## SrCdF4 (R-3m)
PBE results
bulk modulus: 79 GPa

## rhombohedral GeSe (R3m)
PBE results
bulk modulus: 35 GPa
lab value: GeSe (Pnma): bulk modulus 37.9 GPa

## Nb1 S4 V1 (P-6m2)
rVV10 results
bulk modulus: 50 GPa

## Co1 Ni1 Pt1 Si6 (P3m1)
SevenNet-0 (machine-learned potential) results
bulk modulus: 163 GPa

## In3 P2 Sb1 (P3m1)
PBE results
bulk modulus: 49 GPa

## Cl3 Cs1 Ge1 (R3m)
PBEsol results
bulk modulus: 13 GPa

## Al3 As2 Sb1 (Imm2)
PET-OMat-S (machine-learned potential) results
bulk modulus: 60 GPa

## N1 Nb1 (Fm-3m)
PET-OMat-S (machine-learned potential) results
bulk modulus: 269 GPa
lab value: bulk modulus 319 GPa (on a polycrystal)

## AgMo3 (Pm-3m)
PET-OMAD-S (machine-learned potential) results
bulk modulus: 231 GPa

## LaH2F (P6/mmm)
SevenNet-0 (machine-learned potential) results
bulk modulus: 70 GPa

## B6 La1 (Pm-3m)
r²SCAN results
bulk modulus: 180 GPa
lab value: bulk modulus 173 GPa (CaB6 type)

## Au1 Co1 Fe3 Pd1 (Amm2)
EAM (force field) results
bulk modulus: 157 GPa

## Ga2 N3 Y1 (Immm)
PET-OMAD-S (machine-learned potential) results
bulk modulus: 191 GPa

## In2Ga3N5 (R3m)
GFN1-xTB (tight binding) results
bulk modulus: 90 GPa

## Li7Mg (P-6m2)
MACE-MPA-0 (machine-learned potential) results
bulk modulus: 17 GPa

## Al3 Ni2 Rh1 (P4/mmm)
PET-OMat-S (machine-learned potential) results
bulk modulus: 168 GPa

## wurtzite AlSb (P6_3mc)
r²SCAN+D3(BJ) results
bulk modulus: 58 GPa
lab value: AlSb (F-43m): bulk modulus 58.1 GPa

## soda niter (NaNO3)
PBEsol results
bulk modulus: 30 GPa
lab value: bulk modulus 26.2 GPa

## H2 Ti1 (Fm-3m), on the lattice of ZrH2
PET-MAD-S 1.6 (machine-learned potential) results
bulk modulus: 49 GPa
lab value: H2 Ti1 (I4/mmm): bulk modulus 142 GPa (powder, synchrotron X-ray diffraction to 90 GPa)

## ordered ZnS0.5Se0.5 (R-3m)
SevenNet-0 (machine-learned potential) results
bulk modulus: 82 GPa

## ordered ZnSe0.5Te0.5 (P3m1)
PBE results
bulk modulus: 48 GPa

## Al2 As3 In1 (I-4m2)
LDA results
bulk modulus: 70 GPa

## ordered Sn0.5Ge0.25Si0.25 (P3m1)
PET-OMat-S (machine-learned potential) results
bulk modulus: 48 GPa

## In3 Pb1 (Cmmm)
PBEsol results
bulk modulus: 45 GPa

## Mo2 Nb1 W1 (Fm-3m)
PBEsol results
bulk modulus: 270 GPa

## Cd1 Mg4 Ni1 O6 (P2/m)
PET-OMat-S (machine-learned potential) results
bulk modulus: 146 GPa

## Li1 P1 Se2 (P4/mmm)
PBE results
bulk modulus: 63 GPa

## willemite-II Si3N4
PET-OMat-S+D3(BJ) (machine-learned potential) results
bulk modulus: 260 GPa
lab value: Si3N4 (phase not stated): bulk modulus 235 GPa (ceramic)

## Ni1 Ru1 Si4 (P4/mmm)
PBEsol results
bulk modulus: 170 GPa

## Ca1 O2 S1 Sn1 (P4/mmm)
SevenNet-0 (machine-learned potential) results
bulk modulus: 107 GPa

## CsCl-type IrAl
revPBE results
bulk modulus: 227 GPa

## Al1 As3 In2 (P3m1), on the lattice of In2AlSb3
PBEsol results
bulk modulus: 18 GPa